Simulation summary

## Sn2Pb3Se2Te3 in R3m, uniaxial strain ∥ [1-100]: -0.8%
r²SCAN results
unit-cell parameter c: 54.95 angstrom
ρ_calc: 7.370 g/cm³
average distance from each atom to its closest neighbor: 3.113 angstrom
shortest Se–neighbor distance in the first coordination shell: 3.011 angstrom
d_max from Se to its first coordination shell: 3.119 angstrom

## HfTaGaC in P-3m1
SCAN results
remark: doubtful: it includes the strain energy of another functional's geometry
E_f: -0.69 eV atom⁻¹

## KTlO2 in P-3m1
LDA results
directionally averaged hole effective mass (harmonic mean): 1.081 m0

## Ag8Al in I4/mmm, under biaxial strain of +1.5% in the (110) plane
HISS results
volume per atom: 17.6 Å³ per atom

## Ni2PtB3 in C2/m
r2SCAN+rVV10 results
E_f: -0.13 eV atom⁻¹

## K2PtF4 in P4/mmm
PET-MAD-S 1.6 (machine-learned potential) results
volume per atom: 18.2 Å³ per atom

## Ga5AlP5As in P3m1
PBEsol results
volume per atom: 20.6 Å³ per atom

## Al2BP2As in P3m1
TASK results
directionally averaged hole effective mass (harmonic mean): 0.281 m0

## IrIn6 in P4/mmm, -3% biaxial strain in the (001) plane
r2SCAN+D3(BJ) results
volume per atom: 23.0 Å³ per atom

## Rb2PbAs2 in Ibam
PET-OMat-S (machine-learned potential) results
volume per atom: 40.0 Å³ per atom

## Al3Ga5C2O8 in P1
r2SCAN+D4 results
remark: doubtful: it includes the strain energy of another functional's geometry
E_f: -1.92 eV atom⁻¹

## Mg2SnSiO6 in C2/m
PBEsol results
average electronic part of the relative permittivity: 3.797
Tr(κL)/3 at 300 K: 5.483 W/m-K
average κL at 300 K (isotopically pure): 5.514 W/m-K
directionally averaged long-wavelength refractive index: 1.948

## aluminum nitride in P42/mnm, under biaxial strain of +1% in the (110) plane
LDA results
theoretical minimum vertical band gap: 4.043 eV
measured: AlN (F-43m): smallest direct gap 5.93 eV (film, spectroscopic ellipsometry)

## Cs2SrI3Cl in Immm
PBEsol results
lowest optical-branch frequency at the BZ center (negative for an imaginary mode): -28.79 cm^-1
average electronic part of the relative permittivity: 2.996
directionally averaged long-wavelength refractive index: 1.731

## CuAl7 in Pmmm
LDA results
volume per atom: 15.2 Å³ per atom

## Mg2Hf3ZrIn6 in I4mm
r²SCAN results
mean density of states in a window of roughly ±0.4 eV centred on EF: 0.470 states/eV per atom
highest zone-center phonon frequency of the computed cell: 231.6 cm^-1
enthalpy of mixing ΔH_mix from the P4/mmm end members MgHf2In3 and MgZr2In3: 0.217 meV atom⁻¹

## In3PAsSb in C222
PBEsol results
lowest optical-branch frequency at the BZ center (negative for an imaginary mode): 41.44 cm^-1
Tr(κL)/3 at 300 K: 9.330 W/m-K
average κL at 300 K (isotopically pure): 9.350 W/m-K

## Ti3MoSi2 in P-3m1
PET-OMat-S (machine-learned potential) results
E_f: -0.56 eV atom⁻¹

## SrCrF6 in P312
PET-OMat-S (machine-learned potential) results
remark: without LO-TO splitting
maximum zone-center phonon frequency (no LO-TO splitting): 586 cm^-1

## FeCu2Al4 in I4/mmm
r2SCAN+rVV10 results
mean density of states in a window of roughly ±0.2 eV centred on EF: 0.455 states/eV per atom

## ScBiS3 in R3c, -1.6% uniaxial strain along [1-100]
r2SCANh results
volume per atom: 23.8 Å³ per atom

## SrTaIr in P4/nmm
HSE12s results
bulk modulus B0: 54 GPa

## SnCd4Se5 in I-4, under biaxial strain of +3% in the (001) plane
PET-MAD-S 1.6 (machine-learned potential) results
E_strain: 4.396 meV atom⁻¹
mean in-plane stress (negative in compression): 0.751 GPa

## CdSiF6 in R-3, under biaxial strain of -2% in the (10-10) plane
HSE06+BSE results
binding energy E_bind of the lowest momentum-direct exciton: 1.649 eV
optical gap (lowest bright exciton): 6.440 eV
real part of the complex refractive index at 589 nm with excitonic effects: 1.476

## MnGaGe in P4/nmm, under +0.75% shear between [110] and [001]
PET-OMat-S (machine-learned potential) results
remark: without LO-TO splitting
maximum zone-center phonon frequency (no LO-TO splitting): 261 cm^-1

## GaAsSe4 in P-42c
r2SCAN+D3(BJ) results
volume per atom: 28.7 Å³ per atom

## Mg2AlGa3O8 in R-3m, under +4.5% shear between [11-20] and [1-100]
MS1 results
E_strain: 7.068 meV atom⁻¹
shear stress τ: 4.662 GPa

## full-Heusler MnCo2Al, under biaxial strain of -0.8% in the (001) plane
MACE-MPA-0 (machine-learned potential) results
volume per atom: 11.6 Å³ per atom

## MgHg4Se2Te3 in R3m
PBEsol results
E_f: -0.29 eV atom⁻¹

## Hf4N in Pm-3m
PBEsol results
volume per atom: 17.7 Å³ per atom

## KBrCl2 in R-3m
HSE06 results
volume per atom: 30.4 Å³ per atom

## MgMn2Au3 in P4/mmm
r²SCAN results
remark: not the ground state
ρ_calc: 11.89 g/cm³
average distance from each atom to its closest neighbor: 2.789 angstrom
a-axis lattice constant: 3.209 angstrom
unit-cell parameter c: 9.829 angstrom
⟨dNN⟩ (Mn site, 12-fold coordination): 2.924 angstrom